We ran PET-MAD-S 1.6 (machine-learned potential) on tetragonal Zn₅SeTe₄ [I4̄, no. 82] and found that its volume is 27.3 Å³/atom.
We ran r2SCAN on CaPb2Hf3O9 [Cmmm] and found that its volume is 13.8 Å³/atom.
We ran HSE06 on MnCuCoAl [F-43m] and found that its volume is 13.3 Å³/atom.
We ran PBEsol on tetragonal Ga₅CoLu [P4/mmm, no. 123] (under uniaxial strain of +1.6% in the [110] direction) and found that its volume is 16.3 Å³/atom.
When rhombohedral Ga₃In₅As₅Sb₃ [R3m, no. 160] ((0001) biaxial strain, ε = +2.4%) is calculated with CHGNet 0.3.0+D3(BJ) (machine-learned potential) (remark: doubtful: it relaxed to a cell whose proportions differ from the given one's by over 8%), the volume is 28.3 Å³/atom.
When trigonal Nb₂Hf₃Se₉Te [P3m1, no. 156] is calculated with r²SCAN+rVV10, the volume is 24.5 Å³/atom.
When orthorhombic Si₁₃C [Imm2, no. 44] (under 15 GPa pressure) is calculated with PBEsol, the volume is 16.3 Å³/atom.
We ran r2SCAN on rhombohedral Y₂Mg₃O₆ [R3m, no. 160] and found that its volume is 13.6 Å³/atom.
When rhombohedral Sn₂Mg₂S₃Se [R3̄m, no. 166] is calculated with PET-OMAD-S (machine-learned potential), the volume is 21.1 Å³/atom.
We ran PBEsol on monoclinic Ge₃Se₄ [C2/m, no. 12] ((010) biaxial strain, ε = +0.8%) and found that its volume is 22.5 Å³/atom.
When monoclinic W₆TaNb₂ [C2/m, no. 12] is calculated with PBEsol, the volume is 16.2 Å³/atom.
We ran PBEsol on tetragonal Ga₂Ir₃Ti [P4/mmm, no. 123] (under 5 GPa pressure) and found that its volume is 13.8 Å³/atom.
When FePd2Cu [I4/mmm] (spins parallel) is calculated with LDA, the volume is 12.8 Å³/atom.
We ran SevenNet-l3i5 (machine-learned potential) on trigonal Ti₂TaO₆ [P312, no. 149] and found that its volume is 10.9 Å³/atom.
When tetragonal Sn₂Ag₂Sr [P4/nmm, no. 129] is calculated with r²SCAN+rVV10+SOC, the volume is 25.0 Å³/atom. Experimentally, Sn2Ag2Sr (I4/mmm) has a volume of 25.58 Å³/atom (diffraction).
We ran vdW-DF-cx on α-diplatinum silicide and found that its volume is 15.6 Å³/atom. Experiment gives it a volume of 15.49 Å³/atom (diffraction).
We ran HSE06 on orthorhombic InMo₃Cr₂V₆ [Immm, no. 71] (under 9 GPa pressure) and found that its volume is 13.3 Å³/atom.
When orthorhombic Ni₆Fe₅Mn [Cmmm, no. 65] is calculated with PBEsol, the volume is 10.8 Å³/atom.
When tetragonal PdIr₄Nb₅ [P4/mmm, no. 123] is calculated with r2SCAN, the volume is 15.9 Å³/atom.
When G-phase Al₁₂Mn ((001) biaxial strain, ε = -0.75%) is calculated with r2SCAN, the volume is 15.4 Å³/atom.
We ran HSE06 on AlB2-type magnesium diboride [P6/mmm, no. 191] and found that its volume is 9.5 Å³/atom. In the lab, it shows a volume of 9.68 Å³/atom (diffraction).
We ran PBEsol on Zr3TaC2N2 [R-3m] (+2% biaxial strain in the (0001) plane) and found that its volume is 12.1 Å³/atom.
We ran r2SCAN on tetragonal Ni₄MnPtFe₂ [P4/mmm, no. 123] and found that its volume is 12.0 Å³/atom.
We ran PBEsol on HfSi2O6 [C222] (at 20 GPa) and found that its volume is 10.2 Å³/atom.
We ran SevenNet-l3i5 (machine-learned potential) on rhombohedral FeMn₃Hf₂ [R3̄m, no. 166] and found that its volume is 14.3 Å³/atom.
When trigonal Zn₂Cu₂Ca₃P₄ [P3̄m1, no. 164] is calculated with vdW-DF2, the volume is 20.4 Å³/atom. In experiments on it, the volume is 18.71 Å³/atom (diffraction).
We ran rev-vdW-DF2 on trigonal manganese disulfide [P3̄m1, no. 164] and found that its volume is 17.0 Å³/atom. Experimentally, MnS2 (Pa-3) has a volume of 18.76 Å³/atom (diffraction).
When hexagonal Na₂SeS [P6₃mc, no. 186] ((101̄0) biaxial strain, ε = -0.8%) is calculated with PBEsol, the volume is 22.9 Å³/atom.
We ran rVV10 on monoclinic C₆H₄BrNO [P2₁, no. 4] (under 3 GPa pressure) and found that its volume is 10.0 Å³/atom. When C6H4BrNO (P21) at ambient pressure is measured, the volume is 11.84 Å³/atom (100 K, diffraction).
We ran r2SCAN on cubic AlTi₃N [Pm3̄m, no. 221] (under uniaxial strain of +3.6% in the [001] direction) and found that its volume is 14.0 Å³/atom.
When pyrochlore bismuth iridate ((111) biaxial strain, ε = +1.5%) is calculated with r2SCAN, the volume is 12.9 Å³/atom.
When SnPbSe2 [P4/mmm] is calculated with PBEsol, the volume is 27.4 Å³/atom.